Task: estimate the DFT (r2SCAN) result for the (10-11) surface of PrPt5 in P6/mmm.
Answer: surface energy 1.84 J/m2

Task: estimate the DFT (r2SCAN) result for Ca3CuAg in #11.
Answer: bulk modulus 32 GPa

Q: What does hybrid DFT (HSE06) give for SrSi2 in Pnma?
A: The calculated band gap is 1.00 eV.
Experiment gives SrSi2 (P4332) a band gap of 0.04 eV (polycrystal, electrical transport).

Q: What does DFT (r2SCAN) give for W2Si in Fddd?
A: The shear modulus is 162 GPa and the Young's modulus is 412 GPa.

Task: estimate the DFT (r2SCAN) result for Zr6O2N in #162.
Answer: density 6.87 g/cm³, energy above competing phases 13 meV/atom, cohesive energy 6.73 eV/atom and states at Fermi level 0.57 per eV per atom

Task: estimate the DFT (r2SCAN) result for RuRh36Sn23 in #146.
Answer: density 10.20 g/cm³, energy above competing phases 103 meV/atom, cohesive energy 4.92 eV/atom and states at Fermi level 0.34 per eV per atom

Q: What does r2SCAN+rVV10 give for Ho2Te3 in #70?
A: The density is 6.95 g/cm³ and the energy above competing phases is -102 meV/atom.

Q: What does DFT (r2SCAN) give for Zr5Ir3 in #178?
A: The density is 10.97 g/cm³, the energy above competing phases is -8 meV/atom, the cohesive energy is 7.05 eV/atom and the states at Fermi level is 0.73 per eV per atom.

Task: estimate the DFT (PBEsol) result for TaOs2 in I41/amd.
Answer: volume 15.1 Å³/atom

Q: What does r2SCAN, harmonic give for Nb3AlC2 in #194 (element: Al)?
A: The lowest optical phonon at Γ (negative if imaginary) by r2SCAN is 65 cm⁻¹, the highest phonon at Γ without the LO shift by r2SCAN is 637 cm⁻¹, the lowest phonon among the waves that double the cell (negative if imaginary) by r2SCAN is 41 cm⁻¹, the most imaginary phonon (negative, or 0 if there is none) by r2SCAN is 0 cm⁻¹, the top of the phonon spectrum by r2SCAN is 658 cm⁻¹ and the mean phonon frequency by r2SCAN is 348 cm⁻¹.

Q: What does DFT (r2SCAN) give for the (01-18) surface of Ta3MnFe8 in R3m?
A: The surface energy is 2.83 J/m2.

Q: What does r2SCAN+rVV10 give for Mg3Pd4Si in #139?
A: The energy of formation is -0.67 eV/atom.

Task: estimate the G₀W₀@r2SCAN (with r2SCAN's spin-orbit coupling added) result for layered hexagonal MgMoN2.
Answer: calculated least direct gap by G0W0 with spin-orbit coupling 2.18 eV and calculated excess of the least direct gap over the band gap by G0W0 with spin-orbit coupling 0.90 eV

Task: estimate the DFT (r2SCAN) result for ThTaC2 in #166 (spin-restricted).
Answer: volume 14.4 Å³/atom

Task: estimate the DFT-LDA result for hexagonal ZrO in P-62m.
Answer: net moment 0.00 μB/atom

Q: What does r2SCAN+rVV10 give for the Ta3Al(010) surface in #63?
A: The work function is 4.86 eV.